At the r2SCANh, of the electrons alone, at long wavelengths level, barium gallate (BaGa$_2$O$_4$) (P6$_3$) shows a birefringence δ of 0.024 and a refractive index of 1.766.
According to r2SCANh, of the electrons alone, at long wavelengths, Ba3ZnO4 (R-3c) has a birefringence δ of 0.033 and a refractive index of 1.949.
According to HSE06, of the electrons alone, at long wavelengths, La4Ga2O9 (P21/c) has a birefringence δ of 0.018 and a refractive index of 1.874.
At the PBEsol+U, on the structure from r2SCAN+rVV10, of the electrons alone, at long wavelengths level, Tl2MnSnSe4 (I-42m) shows a birefringence δ of 0.094 and a refractive index of 3.156.
According to r2SCANh, of the electrons alone, at long wavelengths, mercury(II) tellurite (HgTeO$_3$) (P$\bar{1}$) has a birefringence δ of 0.056 and a refractive index of 2.111.
At the r2SCAN, of the electrons alone, at long wavelengths level, SnPb$_4$Te$_5$ (R$\bar{3}$m) shows a birefringence δ of 0.007 and a refractive index of 5.180.
According to r2SCANh, of the electrons alone, at long wavelengths, W$_2$Sr$_3$O$_9$ (C2/c) has a birefringence δ of 0.111 and a refractive index of 2.027.
At the HSE06, of the electrons alone, at long wavelengths level, lithium aluminum molybdate (LiAlMo$_2$O$_8$) (P$\bar{1}$) shows a birefringence δ of 0.033 and a refractive index of 1.795.
According to r2SCAN, of the electrons alone, at long wavelengths, tetragonal strontium magnesium tungstate has a birefringence δ of 0.011 and a refractive index of 2.013.
According to PBE0, of the electrons alone, at long wavelengths, Sr$_2$Na$_3$SbO$_6$ (Fddd) has a birefringence δ of 0.052 and a refractive index of 1.731.
According to r2SCANh, of the electrons alone, at long wavelengths, Zn$_3$SeS$_2$ (Cc) has a birefringence δ of 0.002 and a refractive index of 2.340.
At the r2SCANh, of the electrons alone, at long wavelengths level, CdAg$_2$SiS$_4$ (I$\bar{4}$2m) shows a birefringence δ of 0.029 and a refractive index of 2.341.
At the HSE06, of the electrons alone, at long wavelengths level, CaNbO4 (P21/c) shows a birefringence δ of 0.128 and a refractive index of 2.008.
According to r2SCAN, of the electrons alone, at long wavelengths, MgAg$_2$SiS$_4$ (Pc) has a birefringence δ of 0.070 and a refractive index of 2.284.
At the r2SCAN, of the electrons alone, at long wavelengths level, GaSc$_3$O$_6$ (R$\bar{3}$) shows a birefringence δ of 0.015 and a refractive index of 2.044.
At the r2SCANh, of the electrons alone, at long wavelengths level, anatase-type zirconia shows a birefringence δ of 0.024 and a refractive index of 1.974. Experimentally, ZrO2 (baddeleyite, P21/c) has a size of the birefringence of 0.07 (greatest minus least index). Experimentally, ZrO2 (cubic, Fm-3m) has a refractive index of 2.1588 (at 587.566 nm, 298 K, yttria-stabilised cubic zirconia).
According to r2SCAN, of the electrons alone, at long wavelengths, BaO2 (Pa-3) has a birefringence δ of 0.000 and a refractive index of 1.801. In experiments on BaO2 (I4/mmm), the refractive index is 1.85 (at 589 nm, greatest principal value).
According to r2SCANh, of the electrons alone, at long wavelengths, InGa3O6 (Cm) has a birefringence δ of 0.044 and a refractive index of 1.916.
According to r2SCAN, of the electrons alone, at long wavelengths, cadmium telluromolybdate (CdMoTeO$_6$) (P$\bar{4}$2$_1$m) has a birefringence δ of 0.229 and a refractive index of 2.112. When it is measured, the size of the birefringence is 0.2219 (at 1546.7 nm, optically negative, ordinary less extraordinary index).
According to r2SCANh, of the electrons alone, at long wavelengths, hexagonal BaAl2O4 (P63) has a birefringence δ of 0.001 and a refractive index of 1.670.
According to r2SCAN, of the electrons alone, at long wavelengths, GaScO$_3$ (P6$_3$cm) has a birefringence δ of 0.016 and a refractive index of 2.041.
At the HSE06, on the structure from r2SCAN+U, of the electrons alone, at long wavelengths level, Fe2V4O13 (P21/c) shows a birefringence δ of 0.098 and a refractive index of 2.010.
According to PBEsol+U, of the electrons alone, at long wavelengths, Sr2RhO3 (Immm) has a birefringence δ of 1.848 and a refractive index of 3.077.
According to r2SCANh, of the electrons alone, at long wavelengths, Ga$_2$Mg$_2$CaN$_4$ (Cm) has a birefringence δ of 0.064 and a refractive index of 2.266.
According to r2SCAN, of the electrons alone, at long wavelengths, TlGaTe2 (I4/mcm) has a birefringence δ of 0.153 and a refractive index of 3.331.
According to r2SCAN, of the electrons alone, at long wavelengths, GeSb12O20 (I23) has a birefringence δ of 0.000 and a refractive index of 2.384.
According to HSE06, of the electrons alone, at long wavelengths, Hg$_2$SiO$_4$ (Pnma) has a birefringence δ of 0.126 and a refractive index of 1.902. When Hg2SiO4 (phase not stated) is measured, the refractive index is 1.89 (at 589 nm, middle principal value).
According to r2SCANh, of the electrons alone, at long wavelengths, CuLuS$_2$ (P3m1) has a birefringence δ of 0.045 and a refractive index of 2.633.
At the r2SCAN, of the electrons alone, at long wavelengths level, Ga$_3$ZnON$_3$ (P1) shows a birefringence δ of 0.033 and a refractive index of 2.276.
At the r2SCANh, of the electrons alone, at long wavelengths level, wurtzite-stannite Cu2ZnGeS4 (Pmn21) shows a birefringence δ of 0.114 and a refractive index of 2.602. Experiment gives Cu2ZnGeS4 (phase not stated) a refractive index of 2.65 (at 886 nm, at photon energy 1.4 eV).
According to r2SCAN0, of the electrons alone, at long wavelengths, YRb$_3$F$_6$ (I4/mmm) has a birefringence δ of 0.023 and a refractive index of 1.345.
According to r2SCANh, of the electrons alone, at long wavelengths, potassium nitrate phase II has a birefringence δ of 0.156 and a refractive index of 1.431. In experiments on it, the size of the birefringence is 0.17 (orthorhombic nitre, at 589 nm) and the refractive index is 1.335 (at 589 nm, lower of two listed indices).